Calculated properties

Within r²SCAN, SnZn₂GeAs₄ [Ama2] is found to have a V/N of 24 Å³ per atom. Pt₂CuNiRh [P3m1] (pressure: 3 GPa) was studied in GGA-PBEsol, where its V/N equals 14 Å³ per atom. Ag₃Pt [Pm-3m] was studied in GGA-PBEsol, where its V/N equals 16 Å³ per atom. Within r²SCAN, GaInAl₄P₄As₂ [Cm] (under uniaxial strain of +1.5% in the [001] direction) is found to have a V/N of 22 Å³ per atom. Within MS-PBEl, Ga₂AlN₂P [Imm2] is found to have a V/N of 14 Å³ per atom. Within r2SCAN+D4, Ga₂SeS [R3m] is found to have a V/N of 23 Å³ per atom. Pd4ZnO8 [R-3m] was studied in SevenNet-l3i5 (machine-learned potential), where its V/N equals 13 Å³ per atom. Within rev-vdW-DF2, AlGa3TeSeS2 [P1] (P1 order with 50% unlike pairs) (remark: doubtful: it relaxed to a cell whose proportions differ from the given one's by over 8%) is found to have a V/N of 25 Å³ per atom. Within EAM (force field), AgAu₈ [I4/mmm] (under uniaxial strain of +1% in the [110] direction) is found to have a V/N of 17 Å³ per atom. Within r²SCAN, Al₃Co₂Mn [I4/mmm] (remark: doubtful) is found to have a V/N of 12 Å³ per atom. SiH₄ [C2/c] (pressure: 2 GPa) was studied in r2SCAN+D3(BJ), where its V/N equals 10 Å³ per atom. ZnHg₅S₂Te₄ [P3m1] was studied in Stillinger-Weber (force field), where its V/N equals 30 Å³ per atom. Within MACE-MPA-0 (machine-learned potential), PtCo₂Fe₄Mn [I4/mmm] is found to have a V/N of 12 Å³ per atom. ZrRuFeGe [F-43m] was studied in vdW-DF-C09, where its V/N equals 14 Å³ per atom. AlW7 [P4/mmm] was studied in MS-PBEl, where its V/N equals 16 Å³ per atom. Bi₂AgPd₉ [P4/mmm] was studied in r²SCAN, where its V/N equals 17 Å³ per atom. ScSe₄ [P4/mcc] was studied in GGA-PBEsol, where its V/N equals 23 Å³ per atom. Within rVV10, C₈H₄N₂S₂ [P2₁/c] (pressure: 3 GPa) is found to have a V/N of 10 Å³ per atom. In experiments on C8H4N2S2 (P21/c) at ambient pressure, the volume is 11.69 Å³/atom (153 K, diffraction). BaSr3O3 [R3m] was studied in r²SCAN, where its V/N equals 28 Å³ per atom. AuAl₃O₆ [P-1] (pressure: 6 GPa) was studied in SevenNet-0 (machine-learned potential), where its V/N equals 10 Å³ per atom. Within PET-OMAD-S (machine-learned potential), MgZn3Se2Te2 [Cmm2] is found to have a V/N of 26 Å³ per atom. Within MS0, Au₆PtCd [I4/mmm] is found to have a V/N of 17 Å³ per atom. MgNbFe2 [Fm-3m] was studied in HISS, where its V/N equals 16 Å³ per atom. Within HSE, AlLaTeSe [Pm] is found to have a V/N of 27 Å³ per atom. Be₂BO₃H [R-3c] ((0001)-plane biaxial strain: +1.5%) was studied in GGA-PBEsol, where its V/N equals 10 Å³ per atom. HfO₂ [P3₁21] was studied in PET-OMat-S (machine-learned potential), where its V/N equals 25 Å³ per atom. Experiment gives HfO2 (P21/c) a volume of 11.53 Å³/atom (diffraction). Within r²SCAN, BiZn₂CdSb [P-3m1] ((0001)-plane biaxial strain: -0.5%) is found to have a V/N of 25 Å³ per atom. Within BEEF-vdW, Au₅Nb₃ [P4/mmm] is found to have a V/N of 18 Å³ per atom. SnPb₂STe₂ [I4/mmm] (pressure: 3 GPa) was studied in PET-MAD-S 1.6 (machine-learned potential), where its V/N equals 30 Å³ per atom. Within mBEEF, Pd₆Te [R-3m] is found to have a V/N of 16 Å³ per atom. Within BEEF-vdW, rock salt ZnTe [Fm-3m] is found to have a V/N of 25 Å³ per atom. As measured, ZnTe (F-43m) has a volume of 28.22 Å³/atom (diffraction). Within rev-vdW-DF2, SnPt4S10 [C2/m] (at 3 GPa) is found to have a V/N of 18 Å³ per atom.